crystal & symmetry & case & method & remark & result & observed \\
\hline
C6NH6Br3 & P21/m & under biaxial strain of -1% in the (001) plane & SCAN & - & calculated smallest valence-to-conduction band gap at the same k-point 3.764 eV & - \\
W2CrSe4Te2 & P3m1 & +1.5% biaxial (0001) strain at constant perpendicular cell length & evGW@r²SCAN & - & calculated band gap 0.55 eV & - \\
C7H9NO2S & P1 & 1 GPa & r²SCAN+D3(BJ) & doubtful: the cell isn't fully relaxed & average volume per atom 8.9 Å^3/atom & C7H9NO2S (P1) at ambient pressure: volume = 10.14 Å³/atom (295 K, diffraction) \\
Sn2Ta2O7 & C2/m & - & GGA-PBEsol & - & conduction-band effective mass 1.29 mₑ & - \\
C2Cl4N3P & Cmcm & under biaxial strain of -1.5% in the (010) plane & r²SCAN+D3(BJ) & - & average volume per atom 18.9 Å^3/atom & - \\
C27H22N2O & P-1 & 2 GPa & DFT-LDA & - & calculated band gap 1.74 eV & - \\
Rh3Ni3Ru2Al8 & P4/mmm & P4/mmm chemical order, 67% hetero-pairs & r²SCAN & - & average volume per atom 12.7 Å^3/atom & - \\
HgIrF6 & R-3 & - & SevenNet-0 (machine-learned potential) & - & average volume per atom 15.2 Å^3/atom & - \\